HSE06 gives ordered BaSe$_{0.8}$Te$_{0.2}$ [Immm, orthorhombic] (on the lattice of Pb5Se4Te) a computed minimum direct energy gap of 1.826 eV.
mBJ gives chalcopyrite zinc tin nitride a computed minimum direct energy gap of 1.105 eV.
HSE06 gives CsKAs$_{2}$O$_{4}$ [C2, monoclinic] a computed minimum direct energy gap of 3.957 eV.
r²SCAN+D3(BJ)-ATM gives CsLuSe2 [P63/mmc] a computed minimum direct energy gap of 2.949 eV.
HISS+SOC gives SnBi$_{4}$Se$_{7}$ [P$\bar{3}$m1, trigonal] a computed minimum direct energy gap of 0.164 eV.
HLE16 predicts that NaBaSF [P4/nmm, tetragonal] has a computed minimum direct energy gap of 4.773 eV.
Experimentally, unstrained MgTe (F-43m) has a band gap of 3.5 eV (quoted in the Experimental column of Table 1). DSH predicts that MgTe (magnesium telluride) [R$\bar{3}$m, rhombohedral] (+1% uniaxial strain along [11-20]) has a computed minimum direct energy gap of 3.631 eV.
PBEsol predicts that CsAgO2 [C2/c] has a computed minimum direct energy gap of 1.471 eV.
mBJ predicts that B$_{4}$PAsSb$_{2}$ [R3m, rhombohedral] (+0.5% uniaxial strain along [11-20]) has a computed minimum direct energy gap of 1.768 eV.
HSE06 predicts that KCdClBr$_{2}$ [P2$_{1}$/m, monoclinic] has a computed minimum direct energy gap of 4.361 eV.
HSE06 predicts that HgPbF$_{6}$ [R$\bar{3}$, rhombohedral] has a computed minimum direct energy gap of 3.063 eV.
B3PW91 predicts that BaPdO$_{3}$ [P6$_{3}$mc, hexagonal] (+2.4% uniaxial strain along [11-20]) has a computed minimum direct energy gap of 3.773 eV.
DD-r²SCANH gives ordered Mg$_{0.5}$Hg$_{0.5}$O [R$\bar{3}$m, rhombohedral] (at 16 GPa) a computed minimum direct energy gap of 3.882 eV.
In experiments on Bi2Te3 (R-3m) at ambient pressure, the smallest direct gap is 0.18 eV. LDA predicts that rhombohedral bismuth(III) telluride (at 1.5 GPa) (remark: doubtful: the gap is so narrow that the bands may be crossed or inverted) has a computed minimum direct energy gap of 0.130 eV.
HSE06 predicts that V2MoO8 [Cmm2] (-1% uniaxial strain along [001]) (remark: doubtful: it relaxed to a cell whose proportions differ from the given one's by over 8%) has a computed minimum direct energy gap of 3.076 eV, a strain energy E$_{s}$ of 0.035 meV atom⁻¹ and a uniaxial tensile stress (negative in compression) of -0.117 GPa.
HSE06 gives Al$_{3}$PAsSb [P3m1, trigonal] a computed minimum direct energy gap of 1.221 eV.